First-principles data

Formula  Symmetry  System  Theory  Volume [Å³ per atom]  lab value
LaPd$_2$Ge$_3$  P6/mmm  -  PBE  19.5  -
fluorite-type tin(IV) oxide  Fm-3m  -  PBEsol  10.9  SnO2 (P42/mnm): volume = 11.91 Å³/atom (diffraction)
Li$_2$TaNbO$_6$  R-3  at 4 GPa  PBE  10.6  -
NiAl2  P-3m1  +1% biaxial strain in the (0001) plane  MS2  13.7  -
ordered Mg$_{0.5}$Zn$_{0.5}$Se  P3m1  P3m1 order with 25% unlike pairs  PET-MAD-S 1.6+D3(BJ) (machine-learned potential)  24.1  -
BaCrSb2  I4/mmm  +0.75% uniaxial strain along [001]  PBE  30.5  -
CsTlHBr  P4mm  -  LDA  32.8  -
wurtzite gallium monophosphide  -  -  PBE  20.9  GaP (F-43m): volume = 20.24 Å³/atom (diffraction)
InAl$_7$P$_5$As$_3$  Cm  -  GFN1-xTB (tight binding)  22.0  -
AgSbSeTe  P3m1  +1% biaxial strain in the (0001) plane  MACE-MPA-0 (machine-learned potential)  27.4  -
ordered In$_{0.75}$Ga$_{0.25}$As  Amm2  -  PBE  28.2  -
strontium hafnium oxide (SrHfO$_3$)  P4/mbm  +0.75% uniaxial strain along [110]  CHGNet 0.3.0+D3(BJ) (machine-learned potential)  13.8  -